Simulation summary

| formula | symmetry | case | functional | remark | result | observed |
|---|---|---|---|---|---|---|
| ZrGe5N8 | R-3m | - | r²SCAN | - | theoretical minimum direct energy gap 1.427 eV | - |
| Zr2TiNiSi4 | Pm | - | PBE | - | lattice parameter a 5.192 angstrom; b lattice parameter 3.756 angstrom; c-axis length 6.459 angstrom; crystal density 5.329 g cm⁻³; mean NN distance 2.506 angstrom; lattice parameter β (conventional cell) 96.89 degrees | - |
| Co3SeSn2Te | R3m | - | r2SCAN+rVV10 | - | magnetic moment 0.52 Bohr magnetons per atom | - |
| ordered Sr0.5Ca0.5TiO3 | I-42m | -3% biaxial strain in the (001) plane | PBEsol | - | harmonic average of the effective mass of holes over crystal directions 0.850 m₀; E_strain 21.69 meV per atom; average in-plane stress (tensile positive) -10.40 GPa | - |
| rubidium hexachlorostannate (Rb2SnCl6) | Fm-3m | - | LDA | - | volume per atom 25.7 Å³/atom | volume 28.94 Å³/atom (diffraction) |
| GeSc2Se2Te2 | Imm2 | -1% biaxial strain in the (001) plane | PBE | - | theoretical minimum direct energy gap 0.150 eV | - |
| BaFBr | F-43m | at 4 GPa | PBE | - | theoretical minimum direct energy gap 5.639 eV | BaFBr (P4/nmm) at ambient pressure: optical gap 7.6 eV (excitation spectrum threshold) |
| TiO2 | P3221 | - | revPBE | - | volume per atom 20.3 Å³/atom | TiO2 (P42/mnm): volume 10.41 Å³/atom (diffraction) |
| Na3SbO4 | P-43n | - | PBEsol | - | volume per atom 15.1 Å³/atom | Na3SbO4 (P2/c): volume 12.21 Å³/atom (diffraction) |
| cubic SrTiO3 | Pm-3m | +2% uniaxial strain along [110], other dimensions held | rigid-ion Morse (force field) | - | E_strain 4.553 meV per atom; uniaxial tensile stress (negative in compression) 5.910 GPa | - |
| CdI2-type tin diselenide | - | - | HSE06 | - | theoretical band gap 0.86 eV | band gap 1.2 eV (300 K, optical absorption) |
| ordered SnS0.75Se1.25 | Cm | -1.5% biaxial strain in the (010) plane | LDA | doubtful: the gap is so narrow that the bands may be crossed or inverted | theoretical minimum direct energy gap 0.165 eV | - |
| Pt2ZnAg | P4/mmm | -3% biaxial strain in the (001) plane, other dimensions held | PBEsol | - | mean NN distance 2.706 angstrom; shortest Ag–neighbor distance in the first coordination shell 2.706 angstrom; d_max from Ag to its first coordination shell 2.712 angstrom | - |
| ordered Sn0.25Ge0.25Si0.5O2 | P3m1 | - | r²SCAN | - | enthalpy of formation -2.18 eV atom⁻¹ | - |
| Ga2Al2As3Bi | Pm | - | PBE | - | lattice parameter a 7.247 angstrom; b lattice parameter 4.182 angstrom; c-axis length 7.265 angstrom; crystal density 5.018 g cm⁻³; mean NN distance 2.522 angstrom; lattice parameter β (conventional cell) 109.5 degrees | - |
| NiPt | Pm-3m | - | PBE | - | volume per atom 13.3 Å³/atom | - |